Calculated properties

| crystal | space group | case | functional | volume [Å³ per atom] | lab value |
|---|---|---|---|---|---|
| dicalcium stannate | Pnma | - | DFT-PBEsol | 15.4 | Ca2SnO4 (Pbam): volume 13.02 Å³/atom (diffraction) |
| N2O2Pt | R-3m | P = 1 GPa | DFT (LDA) | 12.3 | - |